Calculated properties

When the tellurium-I(0001) surface (11.9-Å-thick slab) is calculated with DFT-PBE, the electron affinity is 5.3 eV. In the lab, Te (P3121) shows an electron affinity of 4.6 eV.
We ran rSCAN on the cubic plumbous fluoride(111) surface (6.9-Å-thick slab) and found that its electron affinity is 2.1 eV.
When the pyrite-type palladium difluoride(001) surface (7.9-Å-thick slab) is calculated with DFT-r2SCAN (remark: doubtful: the cells may differ in a second way, such as a distortion that only some of them made, so their differences needn't come from the stated change), the electron affinity is 6.2 eV.
We ran DFT-PBE on a (101)-oriented film of germanium(IV) oxide (approximately 7 Å thick, with Se on the outermost O sites) and found that its electron affinity is 4.6 eV.
When the 2H-gallium monophosphide(11-20) surface (11.6-Å-thick slab) is calculated with revPBE, the electron affinity is 3.8 eV. When GaP (cubic, F-43m) is measured, the electron affinity is 4 eV.
When a 2D slab of MoSeTe is calculated with DFT-r2SCAN (remark: doubtful), the electron affinity is 4.9 eV.
When the TiSiN2O(010) surface in Cc, no. 9 (11.6-Å-thick slab) is calculated with DFT-HSE06, the electron affinity is 2.9 eV.
We ran HSE06@PBE on a 2D slab of aluminium trichloride and found that its electron affinity is 2.0 eV.
When a (100)-oriented film of Ga4AlP5 (~9 Å thick ({310} of the parent cubic lattice), outermost Ga replaced by B) is calculated with DFT-PBE, the electron affinity is 4.6 eV.
We ran optB88-vdW on a 2D slab of boron nitride in P-6m2, no. 187 (3L) and found that its electron affinity is 1.7 eV. In experiments on BN (cubic, F-43m), the electron affinity is -0.3 eV.
When the (110) surface of CsKSe in F-43m (14.2 Å film) is calculated with revTPSS, the electron affinity is 1.4 eV.
When the (100) surface of In3PAsSb in Imm2 (8.7 Å film) is calculated with LAK, the electron affinity is 3.9 eV.
When the Al5P3As2(100) surface in Imm2, no. 44 (5.9-Å-thick slab) is calculated with DFT-PBE, the electron affinity is 5.1 eV.
We ran DFT-PBE on the (001) surface of CsReN2F2 in C2/c (12.2 Å film) and found that its electron affinity is 3.4 eV.
When a 2D slab of Sb4Se3Te3 in Cm, no. 8 (2L) is calculated with r²SCAN+rVV10 (remark: doubtful), the electron affinity is 4.9 eV.
When a 2D slab of InGaSe2 in R3m, no. 160 (thickness 1 layer) is calculated with PBE+D3 (remark: doubtful), the electron affinity is 4.2 eV.
We ran DFT (LDA) on the GaAlN2(11-20) surface in P3m1, no. 156 (7.9-Å-thick slab) and found that its electron affinity is 4.0 eV.
We ran PW91 on the beta-mercury(II) sulfide(110) surface in F-43m, no. 216 (12.5-Å-thick slab) and found that its electron affinity is 4.9 eV.
When the YScInN3(010) surface in Imm2, no. 44 (4.7-Å-thick slab) is calculated with DFT-r2SCAN, the electron affinity is 2.1 eV.
We ran HSEsol on a 2D slab of WMoTeS3 (remark: doubtful) and found that its electron affinity is 3.3 eV.
We ran revTPSS on the (010) surface of In2AlN3 in Imm2 (10.2 Å film) and found that its electron affinity is 4.3 eV.
We ran DFT-PBE on a (001)-oriented film of zirconium(IV) oxide (approximately 14 Å thick, with S on the outermost O sites) and found that its electron affinity is 4.6 eV.
When the (010) surface of AlTaO4 in Pbcn (11.3 Å film) is calculated with DFT-PBEsol, the electron affinity is 3.7 eV.
When Sn substituting for In in a sheet of InTe (1 in 18) is calculated with DFT-HSE06, the electron affinity is 3.9 eV.
We ran optB88-vdW on a (110)-oriented film of strontium difluoride (approximately 8 Å thick, with Pb on the outermost Sr sites) and found that its electron affinity is 1.8 eV.
When the CdHgSTe(11-20) surface in R3m, no. 160 (4.4-Å-thick slab) is calculated with PBE+D3, the electron affinity is 3.7 eV.
When a 2D slab of PtPdTe2Se2 in Pm, no. 6 (thickness 1 layer) is calculated with vdW-DF-cx (remark: doubtful), the electron affinity is 5.1 eV.
When a 2D slab of CdSnCl4 in C2/m, no. 12 (thickness 1 layer) is calculated with HSE06@PBE, the electron affinity is 3.4 eV.
We ran DFT-PBEsol on the (11-20) surface of ScTlSe2 in R-3m (5.9 Å film) and found that its electron affinity is 3.9 eV.
When the GaAl2As3(100) surface in I-4m2, no. 119 (6.0-Å-thick slab) is calculated with DFT-PBE, the electron affinity is 5.0 eV.
We ran DFT-HSE06 on the (10-10) surface of Mg2ZnO3 in P-3m1 (10.4 Å film) and found that its electron affinity is 3.7 eV.
When the zinc monoselenide(110) surface (9.8-Å-thick slab) is calculated with revPBE, the electron affinity is 3.4 eV. In the lab, the (110) surface of ZnSe (F-43m) shows an electron affinity of 4.12 eV ((110) face, photoemission ionisation energy minus band gap).